First-principles data

Ga$_2$SiS in I$\bar{4}$2d, antimony-for-silicon substitution, doped with 10% antimony | r2SCAN | a-axis length: 5.563 Å | length of lattice vector c: 11.33 Å | average distance from the dopant site to its 4 nearest neighbors: 2.607 Å | relative change in volume per atom: 1.867 %
Sn$_2$Ge$_5$C in Pm | PBEsol | atomic volume: 22 Å³ per atom
Rh$_5$Mo$_4$W in P4/mmm | optB86b-vdW (remark: doubtful: it includes the strain energy of another functional's geometry) | heat of formation: -0.2 eV/atom
W$_4$NbTiN$_6$ in Pmm2 | HSE03+SOC | average DOS within approximately ±0.4 eV of the Fermi level: 0.363 states/eV per atom
BaMg in P4/mmm, (101) surface, 12.1 Å film | r2SCAN | surface energy σ: 0.4 J/m2
YSc2Cu in Cmcm, (110) surface, 12.7 Å film | vdW-DF2 | calculated bandgap: 0.0 eV
V2FePt6 in P-62m | r²SCAN-L (remark: not the ground state) | average DOS within approximately ±0.4 eV of the Fermi level: 0.828 states/eV per atom | spin polarization near E$_F$: -6.39 % | maximum local spin moment: 2.930 μB
LaBS3 in P21/m, (100) surface, 15.1 Å film | HSE06 | calculated minimum direct band gap: 2.594 eV; vs observed: bulk LaBS3 (Pna21): band gap = 3.18 eV
ScLaO$_3$(11$\bar{2}$0) surface in P$\bar{6}$m2, thickness t = 11.9 Å | mBEEF (remark: doubtful: it includes the strain energy of another functional's geometry) | surface energy σ: 1.6 J/m2
SrRhF6 in R-3m | r2SCAN | a-axis length: 7.215 Å | length of lattice vector c: 6.960 Å
In$_4$Cu$_4$Te$_3$SeS$_4$ in P1 | PBEsol+U | calculated bandgap: 0.0 eV
LaSrGe$_4$ in I$\bar{4}$m2 | HSE06 | average DOS within approximately ±0.4 eV of the Fermi level: 0.275 states/eV per atom
BiLa$_2$Te(001) surface in I4$_1$/amd, thickness t = 9.7 Å | LDA (remark: doubtful: it includes the strain energy of another functional's geometry) | surface energy σ: 0.6 J/m2
Ga$_4$In$_2$PAs$_5$ in Cm, neutral gallium monovacancy (site 3 of 4), 36-atom supercell | PBEsol | calculated maximum gap around the Fermi energy: 0.271 eV | calculated energy gap between occupied and unoccupied states: 0.000 eV
Al$_3$RuTa$_2$ in P6$_3$/mmc | BEEF-vdW | average DOS within approximately ±0.4 eV of the Fermi level: 0.655 states/eV per atom
Ga$_3$ZnCu$_4$Ca$_2$ in P$\bar{4}$m2, neutral gallium monovacancy (5-fold site), 30-atom supercell | r2SCAN | average DOS within approximately ±0.4 eV of the Fermi level: 0.448 states/eV per atom
Pt3Cu4 in I4/mmm | HSEsol | average DOS within approximately ±0.2 eV of the Fermi level: 0.339 states/eV per atom
AgPt$_4$ in C2/m | PET-OMat-S (machine-learned potential) | G$_{Hill}$: 48.09 GPa | Hill-averaged Young's modulus: 133.9 GPa | Poisson's ratio from the Hill-averaged bulk and shear moduli: 0.392 | speed of sound (longitudinal, polycrystalline): 3.819 km s⁻¹ | isotropic aggregate V$_S$: 1.610 km s⁻¹ | elastic Debye temperature θ$_D$: 215.5 K
Bi$_2$PbS$_4$ in R$\bar{3}$m, sheet, thickness 1 layer | HISS+SOC | calculated minimum direct band gap: 1.255 eV
TiVCoAl in F-43m, (110) surface, 6.3 Å film | PBEsol+DMFT | highest long-lived on-site d-electron moment in the paramagnetic (PM) phase: 2.754 μB | largest instantaneous d-electron local moment: 3.109 μB
TiCo3 in P63/mmc | PBEsol | net spin moment: 0.7 μ_B/atom
SnVO$_2$ in R$\bar{3}$m | HSE06 | net spin moment: 0.5 μ_B/atom
Sc$_2$SiTe(10$\bar{1}$0) surface in R$\bar{3}$m, thickness t = 6.8 Å | r2SCAN | vacuum work function: 3.1 eV
AuZr(001) surface in P4/nmm, thickness t = 12.6 Å | r²SCAN+SOC | average DOS within approximately ±0.2 eV of the Fermi level: 0.687 states/eV per atom